Q: What does optB86b-vdW give for Mo3SiC4 in P-43m?
A: The enthalpy of formation is 0.43 eV/atom.

Q: What does PBEsol give for KAgPbN2 in P-4m2 (remark: doubtful: it includes the strain energy of another functional's geometry)?
A: The enthalpy of formation is 0.83 eV/atom.

Task: estimate the PBEsol result for PbTi2SiO8 in P3m1.
Answer: electron effective mass m* 0.77 m_e

Q: What does r2SCAN give for HfVN2 in Imm2 (on the lattice of NbVN2)?
A: The density of electronic states g(E) within roughly 0.2 eV on either side of the Fermi level is 0.171 states/eV per atom, the ⟨v_F⟩ is 2.082 10⁵ m/s, the degree of spin polarisation around E_F is -50.33 % and the maximum local spin moment is 0.634 μB.

Task: estimate the PBEsol result for a 2D slab of V3S2Se4 (at the lattice parameters of Sn3S2Se4).
Answer: magnetic moment per atom 0.38 μB per atom

Q: What does PBEsol give for GeSnO4 in Cmmm, orthorhombic?
A: The theoretical smallest direct gap is 0.581 eV.

When VTe2 (P-3m1) is measured, a = 3.689, c = 6.405 Å (CdI2 type).
Q: What does PBE+D3(BJ) give for CdI2-type vanadium ditelluride?
A: The crystallographic density D_x is 7.234 g/cm3, the average distance from each atom to its closest neighbor is 2.675 Å, the unit-cell parameter a is 3.574 Å, the lattice parameter c is 6.351 Å and the Te-site bond length averaged over the 3 nearest neighbours is 2.675 Å.

Task: estimate the PET-MAD-S 1.6 (machine-learned potential) result for Ag2HgSi in F-43m, cubic.
Answer: enthalpy of formation 0.42 eV/atom

Q: What does PBEsol give for Hf3Nb2O10 in I4/mmm, tetragonal (under biaxial strain of +1.2% in the (001) plane)?
A: The strain-induced change in total energy is 5.433 meV per atom and the average in-plane stress (tensile positive) is 7.179 GPa.

Q: What does PBE give for GeSi7 in Cmm2, orthorhombic (at 3 gigapascals) (remark: without LO-TO splitting)?
A: The highest Γ-point phonon frequency is 535 cm-1.

Q: What does SevenNet-0 (machine-learned potential) give for CuInPCl in P-6m2, hexagonal?
A: The mean atomic volume is 23.8 Å³ per atom.

Q: What does PBE give for CSiO4 in I-4?
A: The static ε_r is 5.0.

In experiments on CoPt (P4/mmm), the volume is 13.34 Å³/atom (diffraction).
Task: estimate the EAM (force field) result for CoPt in Pm-3m, cubic.
Answer: mean atomic volume 12.4 Å³ per atom

Task: estimate the HSE03 result for a 2D slab of VMoO5 (vanadyl molybdate) (-1% in-plane uniaxial strain perpendicular to the shortest lattice vector) (remark: doubtful).
Answer: magnetic moment per atom 0.14 μB per atom

Task: estimate the LDA result for L12 Ni3Ga (remark: without LO-TO splitting).
Answer: highest Γ-point phonon frequency 296 cm-1

As measured, MnP (Pnma) has a = 5.251, b = 3.167, c = 5.91 Å (single crystal, 298 K, single-crystal X-ray diffraction, on the paper's own axes). As measured, unstrained MnP (Pnma) has a density of 5.71 g/cm³.
Task: estimate the PBE result for B31 manganese phosphide (+3% strain applied along the [010] axis).
Answer: unit-cell parameter a 5.162 Å, cell parameter along the b axis 3.249 Å, lattice parameter c 5.794 Å, crystallographic density D_x 5.872 g/cm3, average distance from each atom to its closest neighbor 2.260 Å and shortest P nearest-neighbour distance 2.260 Å

Q: What does PBE give for ZrWAlC in P-6m2, hexagonal?
A: The density of electronic states g(E) within roughly 0.4 eV on either side of the Fermi level is 0.514 states/eV per atom.

Q: What does PBEsol give for MnFe2Al in I4/mmm (at 3 GPa)?
A: The mean atomic volume is 10.8 Å³ per atom.

Task: estimate the LDA result for NaYAsBr in R3m, rhombohedral (at 6 gigapascals).
Answer: mean atomic volume 22.2 Å³ per atom

Task: estimate the PBEsol result for Pb5S3Te2 in R-3m, rhombohedral.
Answer: enthalpy of formation -0.46 eV/atom

Task: estimate the GW (G₀W₀@PBE) result for SrCaO2 in P4/mmm, tetragonal.
Answer: theoretical smallest direct gap 5.365 eV

Q: What does HSE06 give for BaSrMnSnO6 in P3m1, trigonal?
A: The magnetic moment per atom is 0.30 μB per atom.

Task: estimate the PBE result for CaSrTi2O6 in P4/mmm, tetragonal.
Answer: crystallographic density D_x 4.435 g/cm3, average distance from each atom to its closest neighbor 2.109 Å, unit-cell parameter a 3.911 Å, lattice parameter c 7.819 Å and Sr-site bond length averaged over the 12 nearest neighbours 2.786 Å

Q: What does PET-OMat-S (machine-learned potential) give for Hf2ZrMoN4 in P3m1, trigonal (under biaxial strain of +2% in the (0001) plane)?
A: The strain-induced change in total energy is 9.849 meV per atom and the average in-plane stress (tensile positive) is 6.489 GPa.

Q: What does MACE-MPA-0 (machine-learned potential) give for NaLaZr2O6 in P4/mmm, tetragonal (at 16 gigapascals)?
A: The mean atomic volume is 13.2 Å³ per atom.

Task: estimate the HSE06@PBE result for Tl2ClI in Amm2, orthorhombic (under biaxial strain of -1.6% in the (001) plane).
Answer: theoretical E_gap 2.00 eV

Task: estimate the PBE result for ZrAl2Pb in Pmm2, orthorhombic.
Answer: mean atomic volume 21.4 Å³ per atom

Q: What does PBEsol give for In2GaAl2P5 in R3m (+3.6% uniaxial strain along [1-100])?
A: The strain-induced change in total energy is 9.492 meV per atom and the uniaxial stress σ (positive in tension) is 3.825 GPa.

Experimentally, Si (Si-III (gamma), cubic, Ia-3) has a density of 2.559 g/cm³ (metastable, after pressure release).
Task: estimate the PBE result for silicon-III (under biaxial strain of -1.5% in the (001) plane).
Answer: crystallographic density D_x 2.585 g/cm3, average distance from each atom to its closest neighbor 2.340 Å, shortest Si nearest-neighbour distance 2.340 Å, largest Si–ligand distance in the first coordination shell 2.381 Å and ε_zz (z normal to the (001) plane) 0.765 %

Q: What does r2SCAN give for Na3AlP2 in C2/c, monoclinic (under biaxial strain of -3% in the (001) plane)?
A: The hole eff. mass (directional harmonic avg.) is 1.454 m_e, the strain-induced change in total energy is 7.625 meV per atom and the average in-plane stress (tensile positive) is -1.799 GPa.

Q: What does PBEsol give for GaAl2PAs2 in P3m1, trigonal?
A: The unit-cell parameter a is 3.964 Å, the lattice parameter c is 9.698 Å, the crystallographic density D_x is 3.832 g/cm3, the average distance from each atom to its closest neighbor is 2.411 Å, the shortest Ga nearest-neighbour distance is 2.438 Å and the largest Ga–ligand distance in the first coordination shell is 2.448 Å.

Task: estimate the MACE-MPA-0 (machine-learned potential) result for Nd2GaScO6 in P4/mmm (at 10 GPa).
Answer: mean atomic volume 11.9 Å³ per atom